Calculated properties

At the r2SCAN level, Fe3Ni7 (C2/m, #12) ((001) in-plane biaxial strain of +1.5%) shows a lattice constant a of 12.95 Å, a lattice constant b of 3.587 Å, a lattice constant c of 4.926 Å, a density of 8.619 g/cm³, a mean distance to the nearest neighbour of 2.452 Å and a shortest distance from Fe to its first shell of neighbours of 2.442 Å.
At the r2SCAN+D3(BJ) level, C18H10Cl2N2O4 (P2_1/c, #14) shows a lattice constant a of 12.08 Å, a lattice constant c of 17.48 Å, a density of 1.791 g/cm³, a mean distance to the nearest neighbour of 1.201 Å and a β of the conventional cell of 114.0 °.
According to r2SCAN, InAl5AsSb5 (P3m1) has a lattice constant a of 4.365 Å, a lattice constant c of 21.33 Å, a density of 4.403 g/cm³ and a mean distance to the nearest neighbour of 2.637 Å.
At the r2SCAN+rVV10 level, CO2 (carbon dioxide) (Pa-3, #205) (remark: doubtful) shows a lattice constant a of 5.442 Å. Experiment gives CO2 (Pa-3) a = 5.63 Å (pyrite type, solid).
According to r2SCAN, Sc4PdPt2Ga (R-3m) (+0.75% uniaxial strain along [0001]) has a lattice constant a of 4.658 Å, a lattice constant c of 23.06 Å, a density of 8.580 g/cm³, a mean distance to the nearest neighbour of 2.832 Å, a shortest distance from Sc to its first shell of neighbours of 2.817 Å and a longest distance from Sc to its first shell of neighbours of 3.297 Å.
According to r2SCAN, Sc2CuInO5 (P3m1, #156) (at a pressure of 3 GPa) has a lattice constant a of 3.244 Å, a lattice constant c of 11.76 Å, a density of 5.396 g/cm³, a mean distance to the nearest neighbour of 2.084 Å, a shortest distance from O to its first shell of neighbours of 1.973 Å and a longest distance from O to its first shell of neighbours of 2.392 Å.
According to HSE06+D3, GeH3BCl5NSi (P2_1/m, #11) has a lattice constant a of 7.689 Å, a lattice constant b of 7.159 Å, a lattice constant c of 9.313 Å, a density of 1.983 g/cm³, a mean distance to the nearest neighbour of 1.684 Å and a β of the conventional cell of 92.34 °.
At the PBEsol level, CaFeSi2 (Cmcm, #63) (at a pressure of 2.5 GPa) shows a lattice constant a of 4.112 Å, a lattice constant b of 16.34 Å, a lattice constant c of 3.863 Å, a density of 3.892 g/cm³, a mean distance to the nearest neighbour of 2.437 Å and a shortest distance from Fe to its first shell of neighbours of 2.241 Å.
At the r2SCAN level, BaRu2Ge2 (Fddd, #70) (at a pressure of 1.5 GPa) shows a lattice constant a of 6.413 Å, a lattice constant b of 10.54 Å, a lattice constant c of 12.61 Å, a density of 7.556 g/cm³, a mean distance to the nearest neighbour of 2.594 Å and a shortest distance from Ba to its first shell of neighbours of 3.405 Å.
At the r2SCAN level, bcc chromium shows a lattice constant a of 2.820 Å, a density of 7.700 g/cm³, a mean distance to the nearest neighbour of 2.442 Å, a shortest distance from Cr to its first shell of neighbours of 2.442 Å and a longest distance from Cr to its first shell of neighbours of 2.442 Å. As measured, it has a = 2.88 Å and a density of 7.19 g/cm³ (wrought metal).
At the PBEsol level, Fe2Sn (P-3m1, #164) (treated as non-magnetic) shows a lattice constant a of 4.171 Å, a lattice constant c of 5.201 Å, a density of 9.765 g/cm³ and a mean distance to the nearest neighbour of 2.510 Å.
According to r2SCAN, VCrN (P-31m, #162) has a lattice constant a of 4.819 Å, a lattice constant c of 8.846 Å, a density of 6.549 g/cm³ and a mean distance to the nearest neighbour of 1.941 Å.
At the r2SCAN level, TiWNi2Si2 (P2_1/m, #11) shows a lattice constant a of 6.088 Å, a lattice constant b of 3.621 Å, a lattice constant c of 6.931 Å, a density of 8.812 g/cm³, a mean distance to the nearest neighbour of 2.367 Å and a β of the conventional cell of 91.20 °.
At the HSE06 level, MgZn6S6Se (R3m, #160) (at a pressure of 1.5 GPa) shows a lattice constant a of 3.859 Å, a lattice constant c of 66.31 Å, a density of 4.007 g/cm³, a mean distance to the nearest neighbour of 2.347 Å, a shortest distance from Mg to its first shell of neighbours of 2.390 Å and a longest distance from Mg to its first shell of neighbours of 2.436 Å.
According to r2SCAN, AgAlSe2 (Fdd2) has a lattice constant a of 8.481 Å, a lattice constant b of 8.482 Å, a lattice constant c of 10.93 Å, a density of 4.947 g/cm³ and a mean distance to the nearest neighbour of 2.462 Å. Experimentally, AgAlSe2 (chalcopyrite, I-42d) has a density of 5.07 g/cm³ (X-ray).
According to r2SCAN, Ge2Sn3C3 (Pm, #6) (+1.5% [100] uniaxial strain) has a lattice constant a of 5.409 Å, a lattice constant b of 3.659 Å, a lattice constant c of 7.281 Å, a density of 6.193 g/cm³, a mean distance to the nearest neighbour of 1.974 Å and a shortest distance from C to its first shell of neighbours of 1.539 Å.
According to HSE06+D3, B2S2O9 (C2, #5) (at a pressure of 3 GPa) has a lattice constant a of 7.734 Å, a lattice constant b of 4.117 Å, a lattice constant c of 8.192 Å, a density of 2.938 g/cm³, a mean distance to the nearest neighbour of 1.431 Å and a shortest distance from S to its first shell of neighbours of 1.388 Å. In experiments on B2S2O9 (C2), a = 7.76, b = 4.166, c = 8.613 Å (quoted from Logemann and Wickleder, on the paper's own axes).
According to r2SCAN, SrAg2Si2 (I4/mmm) (+1% biaxial strain in the (001) plane) has a lattice constant a of 4.434 Å, a lattice constant c of 10.39 Å, a density of 5.846 g/cm³, a mean distance to the nearest neighbour of 2.655 Å, a shortest distance from Ag to its first shell of neighbours of 2.641 Å and a longest distance from Ag to its first shell of neighbours of 2.641 Å. Measurements on unstrained SrAg2Si2 (ThCr2Si2 type, I4/mmm) find a = 4.38, c = 10.48 Å (X-ray diffraction) and a density of 5.94 g/cm³ (X-ray density, X-ray diffraction).
At the r2SCAN+D3(BJ) level, PtSSe (P3m1, #156) (at a pressure of 3 GPa) shows a lattice constant a of 3.637 Å, a lattice constant c of 19.14 Å, a density of 9.273 g/cm³, a mean distance to the nearest neighbour of 2.438 Å, a shortest distance from Se to its first shell of neighbours of 2.476 Å and a longest distance from Se to its first shell of neighbours of 2.484 Å.
According to r2SCAN+D3(BJ), Hf2ZrTiSe8 (P2, #3) ((100) in-plane biaxial strain of -0.8%) has a lattice constant a of 6.167 Å, a lattice constant b of 7.363 Å, a lattice constant c of 6.369 Å, a density of 6.476 g/cm³, a mean distance to the nearest neighbour of 2.606 Å and a shortest distance from Ti to its first shell of neighbours of 2.566 Å.
According to HSE06, Cs2LiNF6 (Fm-3m) (at 9 GPa) has a lattice constant a of 8.068 Å, a density of 5.069 g/cm³, a mean distance to the nearest neighbour of 2.059 Å, a shortest distance from N to its first shell of neighbours of 1.807 Å, a longest distance from N to its first shell of neighbours of 1.807 Å and a change in volume of -14.18 %.
At the HSE06+D3 level, C10H4Cl2N2S (P-1, #2) (at a pressure of 3 GPa) shows a lattice constant a of 6.395 Å, a lattice constant b of 8.316 Å, a lattice constant c of 9.072 Å, a density of 2.013 g/cm³, a mean distance to the nearest neighbour of 1.278 Å and a shortest distance from H to its first shell of neighbours of 1.080 Å. Experiment gives C10H4Cl2N2S (P-1) a = 6.888, b = 8.696, c = 9.612 Å (single crystal, 299 K, single-crystal diffraction, on the paper's own axes).
According to HSE06, In2O3 (indium oxide) (Cmc2_1, #36) ((001) in-plane biaxial strain of +1.5%) has a lattice constant a of 11.34 Å, a lattice constant b of 6.339 Å, a lattice constant c of 5.549 Å, a density of 4.624 g/cm³, a mean distance to the nearest neighbour of 2.007 Å and a shortest distance from O to its first shell of neighbours of 1.975 Å. Experiment gives unstrained In2O3 (phase not stated) a density of 7.179 g/cm³ (cubic).
According to HSE06, rock-salt CdS (Fm-3m) (+1.2% biaxial strain in the (111) plane) has a lattice constant a of 5.484 Å, a density of 5.821 g/cm³, a mean distance to the nearest neighbour of 2.742 Å, a shortest distance from S to its first shell of neighbours of 2.742 Å, a longest distance from S to its first shell of neighbours of 2.742 Å and a strain normal to the (111) plane of -1.043 %. In experiments on unstrained CdS (Fm-3m), a = 5.464 Å (powder). In experiments on unstrained CdS (hexagonal, P63mc), the density is 4.82 g/cm³ (298 K).
According to PBEsol, Fe5Co2Pt (R3m, #160) ((0001) in-plane biaxial strain of +3%) has a lattice constant a of 4.159 Å, a lattice constant c of 19.56 Å, a density of 10.07 g/cm³, a mean distance to the nearest neighbour of 2.377 Å, a shortest distance from Pt to its first shell of neighbours of 2.519 Å and a longest distance from Pt to its first shell of neighbours of 2.904 Å.
At the r2SCAN level, Au7Ag2In2 (C2/m, #12) shows a lattice constant a of 9.197 Å, a lattice constant b of 9.818 Å, a lattice constant c of 5.346 Å, a density of 14.26 g/cm³, a mean distance to the nearest neighbour of 2.773 Å and a β of the conventional cell of 118.4 °.
According to r2SCAN, Nb4Au3 (P6/mmm, #191) has a lattice constant a of 5.314 Å, a lattice constant c of 5.106 Å, a density of 12.80 g/cm³ and a mean distance to the nearest neighbour of 2.663 Å.
According to r2SCAN, PdNiGe2 (P2_1/m, #11) has a lattice constant a of 5.543 Å, a lattice constant b of 3.516 Å, a lattice constant c of 6.052 Å, a density of 8.738 g/cm³, a mean distance to the nearest neighbour of 2.393 Å and a β of the conventional cell of 90.22 °.
According to r2SCAN, HfScRu (Pmmm) has a lattice constant a of 4.569 Å, a lattice constant b of 4.588 Å, a lattice constant c of 10.72 Å, a density of 9.589 g/cm³, a mean distance to the nearest neighbour of 2.828 Å and a shortest distance from Sc to its first shell of neighbours of 2.753 Å.
According to r2SCAN, RuPd3Ge4 (Pm, #6) ((001) in-plane biaxial strain of +2%) has a lattice constant a of 5.919 Å, a lattice constant b of 3.414 Å, a lattice constant c of 6.342 Å, a density of 9.212 g/cm³, a mean distance to the nearest neighbour of 2.490 Å and a shortest distance from Ru to its first shell of neighbours of 2.446 Å.
At the HSE06+D3 level, SnO (tin monoxide) (Cmce, #64) (at a pressure of 6 GPa) shows a lattice constant a of 4.484 Å, a lattice constant b of 4.871 Å, a lattice constant c of 11.28 Å, a density of 7.266 g/cm³, a mean distance to the nearest neighbour of 2.124 Å and a shortest distance from Sn to its first shell of neighbours of 2.124 Å. Measurements on SnO (tetragonal, PbO (red) type, P4/nmm) at ambient pressure find a density of 6.25 g/cm³.
At the r2SCAN level, AlFeNi2C (P4/mmm) shows a lattice constant a of 3.738 Å, a lattice constant c of 3.792 Å, a density of 6.653 g/cm³ and a mean distance to the nearest neighbour of 2.029 Å.